1. wurtzite zinc telluride (P63mc), at p = 4.5 GPa: HSE06@PBE calculated bandgap 2.50 eV; vs measured: ZnTe (P63mc): band gap = 2.3 eV (nanostructure, micro-photoluminescence of single nanowires at room temperature)
2. m-lanthanum niobate: r²SCAN calculated bandgap 4.26 eV; vs measured: optical gap = 4.35 eV (from a fit that allows for excitons, at an unstated temperature, by diffuse reflectance, on a powder)
3. elpasolite cesium silver bismuth bromide, at p = 3 GPa: r²SCAN calculated bandgap 1.47 eV; vs measured: Cs2AgBiBr6 (double perovskite, Fm-3m) at ambient pressure: band gap = 1.95 eV (diffuse reflectance)
4. AgNO3 (silver nitrate) (R-3c), same cell size and shape as NaNO3: HSE06@PBE calculated bandgap 3.23 eV
5. AsLiMg (F-43m): HSE03 calculated bandgap 1.80 eV
6. wurtzite boron nitride, at p = 6 GPa: GW (G0W0 from PBE) calculated bandgap 6.70 eV; vs measured: BN (h-BN, P63/mmc) at ambient pressure: band gap = 6.1 eV
7. chalcopyrite zinc germanium arsenide: DFT-LDA (remark: doubtful: the gap is so narrow that the bands may be crossed or inverted) calculated bandgap 0.14 eV; vs measured: band gap = 1.15 eV
8. B1 sodium chloride, at p = 2 GPa: HSE06@PBE calculated bandgap 6.78 eV; vs measured: NaCl (Fm-3m) at ambient pressure: band gap = 8.6 eV (298 K)
9. fcc calcium (Fm-3m), at p = 1 GPa: optB88-vdW calculated bandgap 0.00 eV; vs measured: Ca (Fm-3m) at ambient pressure: band gap = 0 eV (a metal, no gap)
10. cubic cadmium selenide (F-43m), under biaxial strain of -0.5% in the (001) plane: RPBE calculated bandgap 0.57 eV; vs measured: unstrained CdSe (sphalerite, F-43m): band gap = 1.7 eV (300 K, direct)
11. KLuS2 (R-3m): GGA-PBEsol calculated bandgap 2.10 eV; vs measured: optical gap = 4.03 eV (at room temperature, by photoluminescence excitation, on Eu-doped single-crystalline platelets)
12. wurtzite aluminum nitride (P63mc), at p = 10 GPa: GGA-PBE calculated bandgap 4.58 eV; vs measured: AlN (wurtzite, P63mc) at ambient pressure: band gap = 6.23 eV
13. FeSbV (F-43m), same cell size and shape as NbFeSb: GGA-PBEsol calculated bandgap 0.30 eV
14. TiRuRhAl (P4mm): DFT-LDA calculated bandgap 0.00 eV
15. Al (I41/amd): GGA-PBEsol calculated bandgap 0.00 eV; vs measured: Al (phase not stated): band gap = 0 eV (a metal, no gap)
16. half-Heusler CoSbZr: HSE calculated bandgap 1.64 eV
17. chalcopyrite lithium indium telluride: PBEsol+D3(BJ) calculated bandgap 1.48 eV; vs measured: band gap = 1.46 eV (chalcopyrite)
18. zinc blende aluminum phosphide, +2% equibiaxial strain in (001), other strain components zero: PBE0 calculated bandgap 3.01 eV; vs measured: unstrained AlP (sphalerite, F-43m): band gap = 2.5 eV (298 K)
19. reidite (zirconium silicate): PBE0@PBE calculated bandgap 7.17 eV; vs measured: ZrSiO4 (amorphous): band gap = 6.0 eV
20. PdF2 (palladium(II) fluoride) (P42/mnm), same cell size and shape as ZnF2: GGA-PBE calculated bandgap 0.00 eV
21. cubic magnesium silicide, uniaxially strained by +3% along [001]: DFT-LDA (remark: doubtful: the gap is so narrow that the bands may be crossed or inverted) calculated bandgap 0.08 eV; vs measured: unstrained Mg2Si (cubic, Fm-3m): band gap = 0.77 eV
22. Al3Ni2 (P-3m1), same cell size and shape as Pt2Al3: DFT-LDA calculated bandgap 0.00 eV
23. 3C-silicon carbide: PBE0 calculated bandgap 2.99 eV; vs measured: band gap = 2.2 eV (β (cubic, diamond-type))
24. antifluorite sodium oxide: r²SCAN calculated bandgap 2.50 eV
25. BaTiF6 (barium hexafluorotitanate) (R-3m), same cell size and shape as BaGeF6: B3LYP calculated bandgap 6.75 eV
26. RuSi (P63/mmc): GGA-PBEsol calculated bandgap 0.00 eV; vs measured: RuSi (P213): band gap = 0.26 eV (electrical transport)
27. rock-salt BaS (Fm-3m): HSE calculated bandgap 3.12 eV; vs measured: band gap = 4.0 eV
28. tetragonal barium peroxide (I4/mmm): GGA-PBEsol calculated bandgap 2.10 eV
29. antiperovskite Ca3NSb, uniaxially strained by +1.6% along [001]: TASK calculated bandgap 1.37 eV
30. KTaSe3 (Pm-3m): HSE calculated bandgap 0.00 eV
31. ordered Cs0.75Na0.25F (Pm-3m): mBJ calculated bandgap 8.12 eV
32. zinc blende gallium arsenide, [110]–[001] shear strain: +0.75%: PBE+D3(BJ) calculated bandgap 0.39 eV; vs measured: unstrained GaAs (F-43m): band gap = 1.42 eV (300 K, bulk)